Calculated properties

## As2Cl2Li3Ta (Fmm2), under 3 GPa pressure
PET-MAD-S 1.6 (machine-learned potential) results
volume: 17.1 Å³ per atom

## ordered In0.5Ga0.25Al0.25N (Cm), under uniaxial strain of -2% in the [100] direction
PBE results
volume: 13.4 Å³ per atom

## Bi4IO4P (C2/m), under biaxial strain of -2% in the (010) plane
PBEsol results
volume: 18.8 Å³ per atom

## Cu4Ge4LaLi (P4mm)
MACE-MPA-0 (machine-learned potential) results
volume: 17.8 Å³ per atom

## Al3As4In2N (R3m)
r2SCAN+rVV10 results
volume: 22.1 Å³ per atom

## BF4Rb (P4/mbm)
PBE results
volume: 12.8 Å³ per atom
observed: BF4Rb (Pnma): volume = 15.61 Å³/atom (diffraction)

## ClO2Ta (P4/mmm)
PBE results
volume: 18.9 Å³ per atom

## Al3BGa5N12Sc3 (P31m)
r²SCAN results
volume: 11.3 Å³ per atom

## Sc2InN3 (I4/mmm)
SevenNet-l3i5 (machine-learned potential) results
volume: 12.0 Å³ per atom

## ordered Ta0.5Nb0.5N (P321), under uniaxial strain of +0.75% in the [1-100] direction
SevenNet-l3i5 (machine-learned potential) results
volume: 11.7 Å³ per atom

## AlB3N4 (Imm2), under 1 GPa pressure
PET-OMAD-S+D3(BJ) (machine-learned potential) results
volume: 9.8 Å³ per atom

## A15 SiTa3
PET-OMat-S (machine-learned potential) results
volume: 16.9 Å³ per atom

## ordered Cd0.75Zn0.25S0.25Se0.75 (Cm), under biaxial strain of +2% in the (001) plane
PET-OMAD-S (machine-learned potential) results
volume: 26.2 Å³ per atom

## monoclinic ZrO2 (P21/c)
SevenNet-0 (machine-learned potential) results
volume: 12.2 Å³ per atom
observed: volume = 11.73 Å³/atom (298 K, diffraction)

## GePt (I-4m2)
PET-OMAD-S (machine-learned potential) results
volume: 16.7 Å³ per atom
observed: GePt (Pnma): volume = 16.14 Å³/atom (diffraction)

## 24R-ZnS (R3m)
Stillinger-Weber (force field) results
volume: 19.7 Å³ per atom
observed: ZnS (P63mc): volume = 19.81 Å³/atom (diffraction)